DFT results

- ScNi2 [Fd-3m], Hf substituting for Sc, 12.5% Hf: DFT-PBEsol a 6.813 Å, average of the 16 shortest interatomic distances from the doping site 2.849 Å, volume change per atom 0.015 %
- Ag3Mg [#139], Li dopant on a Mg site (Li_Mg), 1 out of 8: DFT-PBEsol a 4.071 Å, cell parameter along the c axis 8.123 Å, average of the 12 shortest interatomic distances from the doping site 2.859 Å, volume change per atom -0.656 %
- Tc2ThSi2 [#139], Ge dopant on a Si site (Ge_Si), +1.6% biaxial strain in the (001) plane (indexed on the ordered cell), 1 in 10: DFT-PBEsol a 4.259 Å, cell parameter along the c axis 9.684 Å, average of the 5 shortest interatomic distances from the doping site 2.493 Å, volume change per atom 0.515 %
- ZnAg2SiO4 [#7], Ge dopant on a Si site (Ge_Si), 1 out of 4: DFT-r2SCAN a 5.490 Å, length of lattice vector b 5.489 Å, cell parameter along the c axis 8.826 Å, volume change per atom 1.438 %
- SnLiNO [#29]: DFT-PBEsol a 5.766 Å, length of lattice vector b 6.727 Å, cell parameter along the c axis 5.340 Å, volumetric mass density 4.992 g/cm^3, ⟨d_NN⟩ 1.975 Å, average distance between Sn and its 4 nearest neighbours 2.042 Å
- MoTi [#65]: DFT-PBE a 3.177 Å, length of lattice vector b 4.664 Å, cell parameter along the c axis 4.308 Å, volumetric mass density 7.483 g/cm^3, ⟨d_NN⟩ 2.676 Å, smallest interatomic separation 2.676 Å
- chalcopyrite magnesium silicon arsenide: DFT-PBEsol a 5.936 Å, cell parameter along the c axis 10.62 Å [lab value: a = 5.908, c = 10.6 Å]
- cristobalite-type BPO4 [I-4]: DFT-PBE a 4.433 Å, cell parameter along the c axis 6.718 Å [lab value: a = 4.33 Å (powder, X-ray diffraction)]
- β-molybdenum disilicide: DFT-PBE a 4.618 Å, cell parameter along the c axis 6.613 Å, volumetric mass density 6.206 g/cm^3, ⟨d_NN⟩ 2.571 Å, smallest interatomic separation 2.565 Å [lab value: a = 4.605, c = 6.56 Å (CrSi2 type, low-temperature phase), density = 6.29 g/cm³ (C40, hexagonal, X-ray)]
- BaSrSbVO6 [#216], Rb dopant on a Sr site (Rb_Sr), 1 out of 4: DFT-PBEsol a 7.992 Å, average of the 12 shortest interatomic distances from the doping site 2.931 Å, volume change per atom -0.291 %
- TaTi2HfSi8 [#6]: DFT-r2SCAN a 7.136 Å, length of lattice vector b 3.595 Å, cell parameter along the c axis 7.175 Å
- WMoSe2S2 [P3m1], As substituting for S (site 2 of 4), 1 in 12: r2SCAN+rVV10 a 3.247 Å, cell parameter along the c axis 25.41 Å, average of the 3 shortest interatomic distances from the doping site 2.530 Å, volume change per atom 0.018 %
- AlGa5P3As3 [#6]: DFT-r2SCAN a 6.814 Å, length of lattice vector b 3.933 Å, cell parameter along the c axis 9.626 Å
- ordered Cd0.25Zn0.75S0.75Se0.25 [#160], Ga dopant on a Cd site (Ga_Cd), 1 out of 4: DFT-PBEsol a 7.859 Å, cell parameter along the c axis 9.555 Å, average of the 4 shortest interatomic distances from the doping site 2.393 Å, volume change per atom -0.048 %
- AlTlPAs [#25], Si dopant on a P site (Si_P), 1 out of 8: DFT-PBE a 4.139 Å, length of lattice vector b 4.186 Å, cell parameter along the c axis 5.976 Å, average of the 4 shortest interatomic distances from the doping site 2.532 Å, volume change per atom 0.445 %
- half-Heusler SnAuMg [#216]: DFT-PBEsol a 6.419 Å [lab value: a = 6.41 Å (filled zinc blende type)]
- GaIn2As2Sb [#44]: DFT-PBEsol a 4.290 Å, length of lattice vector b 4.313 Å, cell parameter along the c axis 18.33 Å, volumetric mass density 5.592 g/cm^3, ⟨d_NN⟩ 2.599 Å, average distance between Ga and its 4 nearest neighbours 2.581 Å
- rutile tin dioxide: DFT-PBE a 4.820 Å, cell parameter along the c axis 3.238 Å, volumetric mass density 6.654 g/cm^3, ⟨d_NN⟩ 2.087 Å, smallest interatomic separation 2.087 Å [lab value: a = 4.737, c = 3.186 Å (rutile, low temperature), density = 6.99 g/cm³]
- Sn2Ge2C [#8], In dopant on a Sn site (In_Sn) (site 2 of 4), doped with 12.5% indium: DFT-r2SCAN a 12.99 Å, length of lattice vector b 3.848 Å, cell parameter along the c axis 9.887 Å, average of the 2 shortest interatomic distances from the doping site 2.301 Å, volume change per atom -0.584 %
- ordered CuIn0.5Al0.5O2 [#164]: DFT-PBEsol a 3.063 Å, cell parameter along the c axis 11.52 Å
- manganese(II) oxide, film with its surfaces parallel to the (110) planes, approximately 9 Å thick: DFT-PBE (remark: not the ground state) a 3.144 Å, length of lattice vector b 4.447 Å, ⟨d_NN⟩ 2.131 Å, thickness d from the bottommost to the topmost atom 7.659 Å
- cubic perovskite strontium titanate: DFT (LDA) a 3.855 Å [lab value: a = 3.905 Å (cubic perovskite, single crystal, XRD)]
- VMnO4 [#65]: DFT-PBEsol a 6.284 Å, length of lattice vector b 6.350 Å, cell parameter along the c axis 2.803 Å
- Zn17GaSe3S6Te9 [Cm]: DFT-PBEsol a 15.11 Å, length of lattice vector b 12.30 Å, cell parameter along the c axis 9.735 Å
- BSb [F-43m]: DFT-r2SCAN a 5.257 Å
- BiSnCuAu [#156]: DFT-PBE a 4.445 Å, cell parameter along the c axis 5.372 Å, volumetric mass density 10.62 g/cm^3, ⟨d_NN⟩ 2.738 Å, smallest interatomic separation 2.627 Å
- CuTi [#123]: DFT (LDA) a 2.614 Å, cell parameter along the c axis 3.849 Å, volumetric mass density 7.036 g/cm^3, ⟨d_NN⟩ 2.614 Å, smallest interatomic separation 2.614 Å [lab value: a = 3.14, c = 2.856 Å (δ, L1_0); CuTi (amorphous): density = 6.25 g/cm³]
- RuSn2 [I4/mcm], As substituting for Sn, 6.25% As: DFT-PBEsol a 6.308 Å, cell parameter along the c axis 5.710 Å, average of the 15 shortest interatomic distances from the doping site 3.172 Å, volume change per atom -1.154 %
- Ta2CaLi2O7 [#139]: DFT-PBEsol a 3.923 Å, cell parameter along the c axis 18.18 Å, volumetric mass density 6.265 g/cm^3, ⟨d_NN⟩ 2.025 Å, average distance between Ca and its 12 nearest neighbours 2.710 Å
- arsenic triselenide [#12]: PBE+D3(BJ) a 13.26 Å, length of lattice vector b 3.744 Å, cell parameter along the c axis 9.274 Å [lab value: a = 13.37, b = 3.73, c = 9.31 Å (powder, diffraction, on the paper's own axes)]
- ordered Zr0.5Ti0.5SSe [#164], Bi dopant on a Se site (Bi_Se), 1 out of 8: PBE+D3(BJ) a 3.507 Å, cell parameter along the c axis 11.81 Å, average of the 3 shortest interatomic distances from the doping site 3.079 Å, volume change per atom 0.174 %
- HfO2 [P42/nmc], F substituting for O, under -3% of biaxial strain in the (001) plane, 25% F: DFT-PBEsol a 3.446 Å, average of the 2 shortest interatomic distances from the doping site 2.232 Å, volume change per atom 2.233 %